Calculated properties

With PBEsol, we obtain for MgZnSe2 (R3m) a calculated minimum direct band gap of 1.576 eV.
Calculations on hexagonal In2SeS (P6_3mc, No. 186) with PBEsol+D3 yield a calculated minimum direct band gap of 0.502 eV.
With GW (G₀W₀@LDA), we obtain for CsCl-type CsI (Pm-3m) (at 1.5 GPa) a calculated minimum direct band gap of 5.931 eV. Measurements on CsI (B2 (CsCl type), Pm-3m) find a band gap of 6.4 eV (at zero pressure).
Calculations on monoclinic SnCO4 (Cc, No. 9) (biaxial ε∥ = -1%, (001) plane) with PBEsol yield a calculated minimum direct band gap of 2.630 eV.
With HSE06@PBE, we obtain for cubic Li2S (Fm-3m, No. 225) (with the lattice vectors of Li2Se) a calculated minimum direct band gap of 4.462 eV.
With LDA, we obtain for TiSn2S6 (P-3m1) (+2.4% biaxial strain in the (0001) plane) a calculated minimum direct band gap of 0.292 eV.
Calculations on rhombohedral Sn3SSe5 (R3, No. 146) (ε_biax = +1.5% in the (0001) plane, all other strains zero) with HSE06@PBE yield a calculated minimum direct band gap of 1.308 eV. In experiments on unstrained Sn3SSe5 (alloy, P-3m1), the optical gap is 1.41 eV (300 K, piezoreflectance).
Calculations on calcite-type GaBO3 with HSE06@PBE yield a calculated minimum direct band gap of 5.579 eV.
With PBEsol, we obtain for hexagonal ZnTe (P6_422, No. 181) (biaxial ε∥ = +0.75%, (0001) plane) a calculated minimum direct band gap of 0.313 eV. Measurements on unstrained ZnTe (F-43m) find a band gap of 2.3 eV (300 K).
Calculations on orthorhombic Ti2SrBaO6 (Amm2, No. 38) (biaxial ε∥ = -2.4%, (001) plane) with PBE yield a calculated minimum direct band gap of 2.280 eV. Measurements on Ti2SrBaO6 (alloy, Pm-3m) find a smallest direct gap of 3.96 eV (film, optical transmittance).
Calculations on rhombohedral GaSc3O6 (R3, No. 146) with PBE yield a calculated minimum direct band gap of 4.358 eV.
Calculations on tetragonal Na2ClBr (P4/mmm, No. 123) with PBE yield a calculated minimum direct band gap of 3.361 eV.
With GW (G₀W₀@PBE), we obtain for WZ GaAs a calculated minimum direct band gap of 1.277 eV. In the lab, GaAs (zincblende, F-43m) shows a band gap of 1.42 eV (300 K, spectroscopic ellipsometry).
Calculations on monoclinic AlB2N2P (Cm, No. 8) with HSEsol yield a calculated minimum direct band gap of 2.341 eV.
With HSE06, we obtain for tetragonal ScYN2 (P4/mmm, No. 123) (uniaxial [100] strain of -4.5%) (remark: doubtful: the step to a band edge, which was taken from another method's bands, may not hold here) a calculated minimum direct band gap of 0.740 eV.
With HSE06@PBE, we obtain for orthorhombic Zn2CaS2Se (Imm2, No. 44) a calculated minimum direct band gap of 2.881 eV.
With HSE06, we obtain for tetragonal TiSr2N2Br2 (I4/mmm, No. 139) (under 5 GPa) a calculated minimum direct band gap of 1.356 eV.
With PBEsol, we obtain for rutile SnO2 (P4_2/mnm, No. 136) a calculated minimum direct band gap of 0.876 eV. In the lab, SnO2 (P42/mnm) shows a band gap of 3.5 eV (n-type electrode).
With r2SCAN0, we obtain for cubic TiZrBa2O6 (Fm-3m, No. 225) (under 20 GPa) a calculated minimum direct band gap of 5.204 eV.
Calculations on GaAl3O6 (R3) with HSE06@PBE yield a calculated minimum direct band gap of 6.707 eV. When GaAl3O6 (alloy, R-3c) is measured, the band gap is 7.88 eV (film, XPS energy-loss onset).
Calculations on rhombohedral Al2In2P3As (R3m, No. 160) with optB88-vdW yield a calculated minimum direct band gap of 0.780 eV.
Calculations on orthorhombic NbBiY2O7 (Imma, No. 74) with HSE06 yield a calculated minimum direct band gap of 3.124 eV.
Calculations on AlH3 (Pnnm) with mBJ yield a calculated minimum direct band gap of 5.306 eV. When AlH3 (R-3c) is measured, the optical gap is 3.72 eV (powder, UV-vis diffuse reflectance absorption edge).
With r2SCAN, we obtain for monoclinic Zn5CdO6 (Cm, No. 8) a calculated minimum direct band gap of 0.895 eV.